formula, symmetry, case, functional, remark, V/N [Å³ per atom], experiment
arsenic pentachloride, C2/m, pressurized to 2 GPa, rev-vdW-DF2, -, 24, -
Tl₂CdSiS₄, I4̄2m, -, MACE-MPA-0 (machine-learned potential), -, 26, -
Ti₄HfSiN₂, P6̄m2, -, r²SCAN, -, 13, -
Hf₄WN₄, I4/m, +3.6% biaxial strain parallel to (100), r²SCAN, -, 13, -
AlGaS2Se, Cmc21, -, r²SCAN+D3(BJ), -, 21, -
Li₃MgRh₄Zn₄, Cm, -, r²SCAN, -, 13, -
Fe₃CoPdMn, P3m1, pressurized to 10 GPa, GGA-PBEsol, -, 11, -
Cd₃Sn₂SeTe₄, Imm2, -, r²SCAN, -, 29, -
MgGaAlS3Se, P1, -, GGA-PBEsol, -, 22, -
C₆H₂B₂Cl₂O₄, P1̄, pressurized to 4 GPa, LDA, -, 10, "C6H2B2Cl2O4 (P-1) at ambient pressure: volume = 13.04 Å³/atom (100 K, diffraction)"
dicalcium manganate, I4/mmm, -, r²SCAN, not the ground state, 12, -
Ag₂PtF₆, P3̄m1, -, GGA-PBEsol, -, 13, -
Ge5SiC4, R3m, -, r²SCAN+rVV10, -, 14, -
V₂CrFe, Fm3̄m, -, r²SCAN, "doubtful: a missing or small moment may come from starting with too little spin, or none", 12, -
Zr2MoAu, P4/mmm, -, r²SCAN, -, 19, -
NbCrPt₆, P6̄m2, -, r²SCAN, -, 15, -